We ran rigid-ion Morse (force field) on ordered BaZr₀.₅Ti₀.₅O₃ [#99] (remark: doubtful) and found that its K0 is 171 GPa. When ZrCo3B2 [P6/mmm] (+2% uniaxial strain along [11-20]) is calculated with PET-OMAD-S (machine-learned potential), the minimum optical phonon frequency ω_min at the Γ point (imaginary modes negative) is 144.8 cm⁻¹. When SnSiO₃ [#13] is calculated with DFT (r2SCAN), the mean atomic volume is 13 Å³ per atom. We ran DFT (r2SCAN) on ordered SnS₁.₂₅Se₀.₅Te₀.₂₅ [#8] ((001)-plane biaxial strain: +1.5%) and found that its strain energy per atom is 3.290 meV per atom and its mean in-plane stress σ∥ (positive = tensile) is 1.373 GPa. When SnGe4Se5 [Cm] is calculated with MACE-MPA-0 (machine-learned potential), the K0 is 32 GPa. When ordered Hf₀.₇₅Zr₀.₂₅O₂ [#115] ((100)-plane biaxial strain: -1.6%) is calculated with DFT-PBEsol, the lattice constant c is 10.14 angstrom, the D_calc is 9.722 g/cc, the average nearest-neighbor distance ⟨dNN⟩ is 2.074 angstrom, the shortest Zr nearest-neighbour distance is 2.064 angstrom, the longest Zr–X distance (X = first-shell neighbor) is 2.094 angstrom and the out-of-plane strain ε⊥ for the (100) orientation is 1.329 %. We ran DFT-PBEsol on CSiO₄ [#4] and found that its minimum optical phonon frequency ω_min at the Γ point (imaginary modes negative) is 128.1 cm⁻¹. When ordered W₀.₂₅Mo₀.₇₅Te₂ [#25] ((010)-plane biaxial strain: +1.6%) is calculated with rev-vdW-DF2, the direction-averaged hole mass mh (harmonic mean) is 1.308 m_0 and the mean in-plane stress σ∥ (positive = tensile) is 2.288 GPa. When YZnIn [Imma] is calculated with DFT-PBE, the D_calc is 6.606 g/cc, the average nearest-neighbor distance ⟨dNN⟩ is 2.998 angstrom, the a-axis length is 5.603 angstrom, the lattice constant b is 5.975 angstrom, the lattice constant c is 8.082 angstrom and the average of the 12 shortest interatomic distances from the In site is 3.132 angstrom. When SnSb2O6 [R3] (R3 order with 80% unlike pairs) is calculated with SevenNet-0 (machine-learned potential), the mean atomic volume is 15 Å³ per atom. When Y₂GeSiO₇ [#8] (+3% [001] uniaxial strain, lateral dimensions fixed) is calculated with DFT (r2SCAN), the strain energy per atom is 6.508 meV per atom and the longitudinal stress in uniaxial tension (+) or compression (−) is 5.512 GPa. We ran PBE+rVV10L on hexagonal BaCoO₃ ((0001)-plane biaxial strain: +2%) and found that its magnetic moment per atom is 0.2 μ_B/atom. When SnSi₅ (tin silicide) [#156] is calculated with DFT (r2SCAN), the arithmetic mean of the Voigt and Reuss shear moduli is 57.05 GPa, the Young's modulus E in the Hill approximation is 139.2 GPa, the elastic constant C11 is 163.8 GPa, the elastic constant C12 is 44.21 GPa and the elastic constant C13 is 36.87 GPa. We ran DFT-PBEsol on HfZr₂N₃ (hafnium zirconium nitride) [#139] ((100)-plane biaxial strain: +1%) and found that its lattice constant c is 13.75 angstrom, its D_calc is 9.448 g/cc, its average nearest-neighbor distance ⟨dNN⟩ is 2.255 angstrom, its shortest N nearest-neighbour distance is 2.240 angstrom, its longest N–X distance (X = first-shell neighbor) is 2.324 angstrom and its out-of-plane strain ε⊥ for the (100) orientation is -0.672 %. We ran DFT (r2SCAN) on Al₂Ga₄P₃As₃ [#1] and found that its mean atomic volume is 22 Å³ per atom. When CrO3 [Ama2] is calculated with r²SCAN+D3(BJ) (remark: doubtful), the average nearest-neighbor distance ⟨dNN⟩ is 1.627 angstrom. We ran DFT (LDA) on Na₂Ca₃Te₄ (sodium calcium telluride) [#215] and found that its average electron effective mass is 0.30 m_0. When TaSi₃C₄ [#156] (uniaxial strain ∥ [0001]: -1.6%) is calculated with DFT (r2SCAN), the average DOS within approximately ±0.2 eV of the Fermi level is 0.273 states/eV per atom. When hexagonal close-packed Zn (uniaxial strain ∥ [0001]: -2%) is calculated with DFT-PBEsol, the a-axis length is 2.618 angstrom, the lattice constant c is 4.701 angstrom, the D_calc is 7.779 g/cc, the average nearest-neighbor distance ⟨dNN⟩ is 2.618 angstrom, the shortest Zn nearest-neighbour distance is 2.618 angstrom and the longest Zn–X distance (X = first-shell neighbor) is 2.795 angstrom. Experimentally, unstrained Zn (hexagonal close-packed, P63/mmc) has a density of 7.14 g/cm³. Experimentally, unstrained Zn (η, hexagonal, P63/mmc) has a = 2.659, c = 4.935 Å. When ordered PbSe₀.₅Te₀.₅ [#12] is calculated with DFT-PBEsol, the calculated Eg is 0.4 eV. As measured, PbSe0.5Te0.5 (alloy, Fm-3m) has a band gap of 0.3 eV (300 K, optical gap). We ran DFT-PBEsol on Ni₂Si (nickel silicide) [#62] and found that its a-axis length is 4.905 angstrom, its lattice constant b is 3.708 angstrom, its lattice constant c is 7.005 angstrom, its D_calc is 7.584 g/cc, its average nearest-neighbor distance ⟨dNN⟩ is 2.302 angstrom and its shortest Ni nearest-neighbour distance is 2.293 angstrom. Experimentally, it has a = 5.007 Å (powder XRD at room temperature, on the paper's own axes) and a density of 7.2 g/cm³ (290 K). We ran SevenNet-0 (machine-learned potential) on ordered Sn₀.₅Si₀.₅O₂ [#5] (remark: without LO-TO splitting) and found that its highest optical phonon frequency at Γ is 1059 cm⁻¹. When Cs₂LiSbCl₆ [#123] (P4/mmm atomic arrangement with 33% mixed pairs) is calculated with DFT-PBEsol, the D_calc is 3.400 g/cc and the average nearest-neighbor distance ⟨dNN⟩ is 2.763 angstrom. We ran DFT (LDA) on Li₂Mn₃F₈ (lithium manganese fluoride) [#166] and found that its magnetic moment per atom is 1.2 μ_B/atom. We ran MACE-MPA-0+D3(BJ) (machine-learned potential) on hexagonal YAlO₃ (uniaxial strain ∥ [1-100]: -2.4%) and found that its strain energy per atom is 3.277 meV per atom and its longitudinal stress in uniaxial tension (+) or compression (−) is -3.668 GPa. When WZ InAs is calculated with PBEsol0, the calculated lowest direct band-gap energy E_dir is 1.174 eV. Measurements on InAs (wurtzite, P63mc) find a band gap of 0.48 eV (nanostructure, 10 K, polarized photocurrent spectroscopy). When PbZnSSe [#38] is calculated with DFT (LDA), the mean atomic volume is 22 Å³ per atom. We ran DFT-PBE on ZrS (zirconium sulfide) [#129] and found that its mean atomic volume is 18 Å³ per atom. Measurements on ZrS (P4/nmm) find a volume of 19.88 Å³/atom (diffraction). When SrPbTi₂O₆ (strontium lead titanium oxide) [#123] ((001)-plane biaxial strain: +2.25%, cell clamped out of plane) is calculated with DFT-PBEsol (remark: without LO-TO splitting), the highest optical phonon frequency at Γ is 708 cm⁻¹. When ScCoH2 [Pmmm] is calculated with PET-OMat-S (machine-learned potential) (remark: without LO-TO splitting), the highest optical phonon frequency at Γ is 1509 cm⁻¹. When intermetallic AgMgAuSn [#216] (at 1.5 GPa) is calculated with rev-vdW-DF2, the mean atomic volume is 19 Å³ per atom. When a 2D slab of TaAsCl is calculated with AM05, the calculated Eg is 0.0 eV.